Formula	Symmetry	Case	Theory	Remark	Calculated electronic band gap [eV]	expt.
H₃Se₂	P1	-	HSE06+D3	-	3.89	-
PtCu₂Al₄ intermetallic	C2/m	-	DFT (LDA)	-	0.00	-
cesium rubidium mercury antimonide (Cs₂Rb₂HgSb₂)	R3̄m	(0001) plane strained biaxially by +2%, remaining dimensions unchanged	hybrid DFT (HSE06)	-	1.20	-
Ta₄Co intermetallic	Ibam	-	DFT-PBEsol	-	0.00	-
titanium scandium bromide (TiScBr₆)	R3̄	-	DFT (r2SCAN)	doubtful: the run may have ended in a false, metastable or unconverged electronic or spin state	0.00	-
AgIn₅ intermetallic	I4/mcm	at 3 GPa	HSE12	-	0.00	-
TiNb₁₅ intermetallic	Pm3̄m	+2.4% isotropic strain within the (110) plane	HISS	-	0.00	-
tin(IV) sulfide	R3̄m	uniaxially strained by -2.4% along [11̄00]	B1WC	-	2.02	unstrained SnS2 (P-3m1): band gap 2.14 eV (300 K, optical absorption)
Mg6MnO8	Fm-3m	+1% uniaxial strain along [001], other dimensions held	PBE0-1/3	-	5.77	-
tantalum germanide (TaGe)	Fm3̄m	-	DFT (r2SCAN)	-	0.00	-
vanadium selenide (V₅Se₄)	I4/m	at 8 GPa	DFT-PBEsol	-	0.00	-
C5FeO5	C2/c	at 1 GPa	DFT (LDA)	-	3.50	-
magnesium mercury sulfide (MgHg₅S₆)	R32	at the lattice parameters of MgHg₅Se₆	DFT (r2SCAN)	doubtful: the gap is so narrow that the bands may be crossed or inverted	0.02	-
AgNCO	Cmcm	at 4 GPa	HSE06+D3	-	3.07	AgNCO (Cmcm) at ambient pressure: optical gap 4.0 eV (optical)
sodium lead iodide (Na₂PbI₄)	P2/m	-	DFT (r2SCAN)	-	2.89	-
nickel cobalt germanide (NiCoGe)	I4mm	-	hybrid DFT (HSE06)	doubtful: it relaxed to a cell whose proportions differ from the given one's by over 8%	0.00	-
Mg3Pd4Ga2	P-3m1	-	HSE12s+SOC	-	0.00	-
potassium niobium oxide	P4mm	+5.4% shear, axes [110] and [001]	evGW@r²SCAN	-	4.14	-
NbFeAs	P-62m	-	hybrid DFT (HSE06)	not the ground state	0.00	-
magnesium beryllium mercury telluride (MgBeHg₂Te₄)	P3m1	-	AM05	-	0.24	-
nickel vanadium tantalum oxide (Ni₂VTaO₆)	R3	-	AM05	-	0.00	-
LiAg2TaSe4	I-4	-	SG4	-	1.05	-
Y₂TaNbPb₂ intermetallic	P4̄m2	-	DFT-PBEsol	-	0.00	-
Ti₂ZrSe₅Te	P3m1	-3% isotropic strain within the (0001) plane	hybrid DFT (HSE06)	-	0.00	-
Cu₂Tl₂SiGeSe₈	C2	-	DFT (r2SCAN)	-	0.57	-
hafnium triselenide	P2₁/m	uniaxially strained by +2% along [100]	DFT (LDA)	-	0.35	unstrained HfSe3 (ZrSe3 type, P21/m): optical gap 1.02 eV (diffuse reflectance spectroscopy)
zirconium titanium selenide (ZrTi₂Se₆)	P3̄1m	at the lattice parameters of ZrSn₂Se₆	HSE06+D3(BJ)	-	0.90	-
C₄H₅F₃O₃	P1̄	at 1.5 GPa	TPSSh	-	6.20	-
CsKGe₂As₂	P3m1	-	HSEsol	-	0.54	-
HgSbP	R3m	on the lattice of HgAsP	hybrid DFT (HSE06)	doubtful: it relaxed to a cell whose proportions differ from the given one's by over 8%	0.84	-
NaLiSc2S4	P3m1	at 4 GPa	sX-LDA	-	2.05	-
Al5As3Se3	Pmm2	at 0.5 GPa	hybrid DFT (HSE06)	-	2.09	-